First-principles data

Within r2SCAN meta-GGA, CaBaHfZrO6 (Pm) (+3% [100] uniaxial strain) is found to have a calculated band gap of 4.16 eV.
Mg2CaHgSe4 (R3m) was studied in DFT (PBE), where its density equals 5.396 g/cm³, its mean distance to the nearest neighbour equals 2.831 Å, its lattice constant a equals 4.045 Å, its lattice constant c equals 39.42 Å and its mean distance from the Se site to its first shell of neighbours equals 2.850 Å.
A sheet of WTe2 was studied in DFT (PBE), where its mean distance to the nearest neighbour equals 2.741 Å, its height between the outermost atoms equals 3.631 Å, its lattice constant a equals 3.557 Å and its mean distance from the Te site to its 3 nearest neighbours equals 2.741 Å.
Within PET-OMat-S (machine-learned potential), MnMg (Pm-3m) (remark: not the ground state) is found to have a volume of 17.0 Å³ per atom.
Within DFT (PBEsol), In6AlP5As2 (R3m) ((0001)-plane biaxial strain: +3%) is found to have a strain normal to the (0001) plane of -1.709 %.
Within DFT (PBEsol), La2Mn3Ir3Ge4 (P2/m) ((001) plane strained biaxially by +1.5%, remaining dimensions unchanged) is found to have a mean distance to the nearest neighbour of 2.622 Å, a shortest distance from Ge to its first shell of neighbours of 2.490 Å and a longest distance from Ge to its first shell of neighbours of 2.550 Å.
Within DFT-LDA, CdZn2SeTe2 (Cm) is found to have a formation energy of -0.46 eV per atom.
Within DFT (PBE), CuPdNiGa (F-43m) (2.5 GPa) is found to have a density of states within about 0.2 eV of the Fermi level of 0.537 states/eV per atom and a mean Fermi velocity of 5.569 10⁵ m/s.
hexagonal La2O3 (P-3m1) ((0001)-plane biaxial strain: -1%) was studied in HSE06@PBE, where its calculated smallest direct gap equals 5.817 eV. As measured, La2O3 (C-form, Ia-3) has an optical gap of 5.6 eV (film, onset of strong absorption, UV absorption edge).
HLuO2 (Pa-3) was studied in DFT (PBEsol), where its shear modulus (Hill average) equals 76.71 GPa, its Young's modulus (Hill average) equals 199.1 GPa, its elastic constant C11 equals 272.7 GPa, its elastic constant C12 equals 110.2 GPa and its elastic constant C44 equals 73.80 GPa.
Within PBE+U, NaLi2VF6 (P21/c) is found to have a formation energy of -3.18 eV per atom.
Within DFT-LDA, Zr5SiN8 (I-4) is found to have a mean electron effective mass of 2.68 electron masses.
PdNi3 (Cmmm) (+0.5% uniaxial strain along [001]) was studied in DFT (PBE), where its lattice constant a equals 5.150 Å, its lattice constant b equals 7.180 Å, its lattice constant c equals 2.633 Å, its density equals 9.636 g/cm³, its mean distance to the nearest neighbour equals 2.572 Å and its shortest distance from Ni to its first shell of neighbours equals 2.572 Å.
TiO2 (Pbcn) (in the unit cell of SnO2) was studied in HSE06 hybrid DFT, where its calculated band gap equals 3.61 eV. Experiment gives TiO2 (Pbcn) a band gap of 3.18 eV (powder, nanostructure, valence-loss EELS and UV-VIS diffuse reflectance).
Within optB88-vdW, CrO3 (Ama2) is found to have a calculated band gap of 1.91 eV. When CrO3 (Ama2) is measured, the optical gap is 2.0 eV (crystalline).
Within PBE+D3(BJ), TiSnSe4 (P2/m) (in the unit cell of ZrSnSe4) is found to have a density of states at the Fermi level of 0.291 states/eV per atom.